Simulation summary

With optB86b-vdW, we obtain for Fe2B2O5 (P-1) a length of lattice vector a of 3.097 Å, a length of lattice vector b of 6.485 Å, a length of lattice vector c of 8.864 Å, an α of 102.61 °, a crystallographic angle β of 88.03 ° and an angle between the a and b axes of 94.68 °. As measured, it has a = 3.239, b = 6.168, c = 9.387 Å (single crystal, single-crystal X-ray diffraction, on the paper's own axes).